Hf8Ni [I4/mmm, tetragonal]
functional: MACE-MPA-0 (machine-learned potential)
E_f: 0.04 eV/atom

scandium(III) selenide [Fddd, orthorhombic], (001) in-plane biaxial strain of -1%
functional: HSE06
calculated energy gap: 1.38 eV
measured: unstrained Sc2Se3 (Fddd): band gap = 2.13 eV

Ir2PtNi [Pmm2, orthorhombic]
functional: optB88-vdW
calculated energy gap: 0.00 eV

Pt5Pd [P4/mmm, tetragonal]
functional: r²SCAN
atomic volume: 15.2 Å³/atom

Ti2RuNi2Si5 [I4mm, tetragonal], ordering with I4mm symmetry, 56% of pairs unlike
functional: HSE06
mean density of states in a window of roughly ±0.4 eV centred on EF: 0.342 states/eV per atom

Ba2AcLaO4I2 [Cm, monoclinic]
functional: MACE-MPA-0 (machine-learned potential)
bulk modulus K: 31 GPa

Mg2AgO6Br [R3, rhombohedral]
functional: PBEsol
atomic volume: 11.2 Å³/atom

HfZr3Si8 [P-1, triclinic]
functional: BEEF-vdW
remark: doubtful: it includes the strain energy of another functional's geometry
configurational energy (Cm ordering taken as zero): 0.080 meV atom⁻¹

La2MnCo3P4 [P-4m2]
functional: SCAN+rVV10
E_f: -0.92 eV/atom

Ni2AuIn2 [P3m1, trigonal]
functional: PBEsol
E_f: -0.17 eV/atom

Pt3Co4Ni [Pm]
functional: PBEsol
spin polarisation near the Fermi level: -66.55 %
maximum site-projected spin moment: 1.923 μB

dicobalt nitride [Pbcn, orthorhombic]
functional: r²SCAN
θD from elastic constants: 530.0 K

CsAgBr2 [P4/nmm, tetragonal]
functional: optB88-vdW
hole effective mass (harmonic mean over directions): 1.051 m0

MgHg3S2Se2 [Fmm2, orthorhombic], fixed MgCd3S2Se2 cell
functional: HSE06
calculated energy gap: 1.04 eV

Nb3WTi2C6 [P-3m1]
functional: PBEsol
lowest zone-center optical phonon frequency (negative if imaginary): 83.83 cm-1

CoAu3Ni3 [Imm2, orthorhombic]
functional: HISS
mean density of states in a window of roughly ±0.2 eV centred on EF: 0.217 states/eV per atom
spin polarisation near the Fermi level: -19.95 %
maximum site-projected spin moment: 2.366 μB

Rb4AgI5 [Immm]
functional: PET-OMat-S+D3(BJ) (machine-learned potential)
atomic volume: 43.5 Å³/atom

LuTe [P-6m2]
functional: OFR2
E_f: -1.21 eV/atom

KIrS2 [P-3m1, trigonal]
functional: HSE06
elastic stiffness c33: 115.7 GPa
elastic stiffness c44: 31.72 GPa
Poisson's ratio (Hill): 0.264
polycrystalline longitudinal sound velocity: 4.770 km s⁻¹
polycrystalline transverse sound velocity: 2.700 km s⁻¹
θD from elastic constants: 328.1 K

ZrTi2N3 [I4/mmm, tetragonal], -2.25% [110] uniaxial strain, lateral dimensions fixed
functional: r²SCAN
mean NN distance: 2.086 Å
shortest Zr–X distance (X in the first shell): 2.144 Å
distance from Zr to its farthest first-shell neighbor: 2.223 Å

La2NiCu [Amm2, orthorhombic]
functional: r²SCAN
lattice parameter along the a axis: 4.482 Å
cell length b: 3.860 Å
unit-cell edge length c: 11.13 Å
calculated density: 6.901 g cm⁻³
mean NN distance: 2.795 Å
shortest Ni–X distance (X in the first shell): 2.660 Å

Ta2RuC [P6_3/mmc, hexagonal], pressure: 15 GPa
functional: rMS-RPBEl
mean density of states in a window of roughly ±0.2 eV centred on EF: 0.520 states/eV per atom

Pb2SnNb3O9 [Cmmm, orthorhombic]
functional: PBEsol
reflectivity R(λ = 589 nm): 24.73 %
refractive index at 589 nm: 0.560
extinction coefficient k at 589 nm: 0.737
refractive index at 193 nm: 1.680
extinction coefficient k at 193 nm: 2.062

double perovskite Cs2AgAsCl6 [Fm-3m, cubic], fixed Cs2AgSbCl6 cell
functional: HSE06
calculated energy gap: 2.22 eV

C16H4Cl4N4 [P-1, triclinic], (010) in-plane biaxial strain of +0.5%
functional: r2SCAN+D3(BJ)
calculated energy gap: 1.72 eV

Mn4NbGa3 [I4/mmm, tetragonal]
functional: MS1
remark: doubtful: it includes the strain energy of another functional's geometry
E_f: -0.19 eV/atom

GaLuO3 [Cmcm, orthorhombic]
functional: SevenNet-0 (machine-learned potential)
Voigt–Reuss–Hill shear modulus: 87.12 GPa
aggregate Young's modulus Y (VRH): 225.7 GPa
Poisson's ratio (Hill): 0.295
polycrystalline longitudinal sound velocity: 5.730 km s⁻¹
polycrystalline transverse sound velocity: 3.090 km s⁻¹
θD from elastic constants: 466.7 K

SrRhO3 [P6_3/mmc, hexagonal]
functional: MS-B86bl
mean density of states in a window of roughly ±0.2 eV centred on EF: 0.455 states/eV per atom

C24H12Cl4N4O2S8 [P-1, triclinic], pressure: 0.5 GPa
functional: rVV10
atomic volume: 12.4 Å³/atom
measured: C24H12Cl4N4O2S8 (P-1) at ambient pressure: volume = 13.26 Å³/atom (293 K, diffraction)

TiPt2CoGe2 [P-6m2, hexagonal]
functional: MS1
remark: doubtful: it includes the strain energy of another functional's geometry
E_f: -0.32 eV/atom

NaH3NBr [P21]
functional: DD-PBE0
calculated energy gap: 7.44 eV

HfVBr6 [P-31m, trigonal], ↑↑↓ spin order
functional: rev-vdW-DF2
mean NN distance: 2.609 Å